Calculated properties

Experimentally, MgTa2O6 (P42/mnm) has an optical gap of 4.28 eV (at an unstated temperature, from the absorption edge in transmission, on a single crystal). We ran vdW-DF3-opt1 on MgTa2O6 (space group P42/mnm) (+3% uniaxial strain along [110], other dimensions held) and found that its calculated direct band gap is 2.883 eV.
When SOCl2 (sulfurous dichloride) (space group P2_1/c, no. 14) (P = 1 GPa) is calculated with HSE06+D3, the calculated direct band gap is 5.067 eV.